[MACE-MPA-0 (machine-learned potential)] KNbO3 in Amm2: volume = 13.7 Å³/atom; vs lab value: volume = 12.94 Å³/atom (diffraction)
[optPBE-vdW] delafossite AgInO2 in R-3m: formation enthalpy = -1.21 eV atom⁻¹
[GGA-PBEsol] Mn4Fe2AlGa in No. 47: cell length a = 3.107 angstrom, cell parameter along the b axis = 3.860 angstrom, unit-cell parameter c = 7.719 angstrom, crystal density = 7.680 g/cm3, average nearest-neighbor distance = 2.473 angstrom
[r2SCAN+rVV10] Ta2Re2S3Te5 in No. 156: computed energy gap = 0.00 eV
[r²SCAN] MoNi5 in No. 189, at 15 GPa: N(E) within ~0.2 eV of EF = 1.033 states/eV per atom
[BEEF-vdW] VCo2Ga in No. 123, P4/mmm order with 33% unlike pairs: total magnetic moment per atom = 0.53 μ_B/atom; vs lab value: VCo2Ga (Fm-3m): net moment = 0.5 μB/atom (at 2 K, by magnetometry, on a single crystal)
[r²SCAN] Ta5Cr2 in R-3m, +0.75% biaxial strain in the (0001) plane: N(E) within ~0.2 eV of EF = 1.003 states/eV per atom, strain-induced change in total energy = 1.840 meV/atom, average of the two in-plane principal stresses (tension taken as positive) = 2.344 GPa
[HSE] SrAu4Sb4 in No. 87 (remark: doubtful: it includes the strain energy of another functional's geometry): formation enthalpy = -0.29 eV atom⁻¹